Calculated properties

PBEsol predicts that MnNiSbI (No. 156) (at the lattice parameters of FeNiSbI) has a mean nearest-neighbor separation of 2.580 Å and an average nearest-neighbor distance at the 8-coordinate Mn site of 2.650 Å.

GW (G0W0 from PBE) gives InAlP2 (P-4m2) (+2.4% uniaxial strain along [001], other dimensions held) a calculated bandgap of 2.20 eV. In experiments on In0.5Al0.5P (zincblende random alloy, F-43m), the smallest direct gap is 2.6 eV (film, low-temperature optical absorption).

WC gives barium fluorogermanate (BaGeF6) (No. 166) (+1.6% (0001) biaxial strain) a V/N of 14.2 A^3/atom. As measured, unstrained BaGeF6 (R-3m) has a volume of 13.63 Å³/atom (diffraction).

PET-MAD-S 1.6 (machine-learned potential) predicts that Zr2CSn MAX phase (under uniaxial strain of +0.8% in the [11-20] direction) has a V/N of 18.2 A^3/atom.

PBE+D3 gives CsBaI3 (No. 221) a V/N of 59.1 A^3/atom.

PBE predicts that Tl4GaAlSb6 (Pm) (remark: doubtful) has a density of states within about 0.4 eV of the Fermi energy of 0.132 states/eV per atom.

PBEsol predicts that rutile SnO2 (P42/mnm) (remark: doubtful: it includes the strain energy of another functional's geometry) has a formation enthalpy of -1.75 eV atom⁻¹. In experiments on it, the formation enthalpy is -138.8 kcal/mol (rutile).

PBEsol gives MgHfTiO5 (Amm2) (-3.6% uniaxial strain along [001]) a longest Hf bond length in the first coordination shell of 2.182 Å and a mean lateral strain ε_lat of 1.143 %.